DFT results

When Ag7PbP3S12 (P21/c) is measured, the volume is 21.37 Å³/atom (293 K, diffraction). Calculations on Ag7PbP3S12 in P21/c with HSEsol (remark: it relaxed far from the starting structure) yield a cell volume per atom of 21.4 A^3/atom.
As measured, BaTiO3 (P4mm) has a volume of 12.86 Å³/atom (diffraction). Calculations on tetragonal barium titanate in P4mm, tetragonal with LAK yield a cell volume per atom of 13.4 A^3/atom.
Calculations on NbMn2 in P63/mmc with AM05 yield a cell volume per atom of 12.7 A^3/atom.
As measured, GdIr2 (Fd-3m) has a volume of 17.93 Å³/atom (diffraction). With r2SCANh, we obtain for GdIr2 in Fd-3m, cubic a cell volume per atom of 17.9 A^3/atom.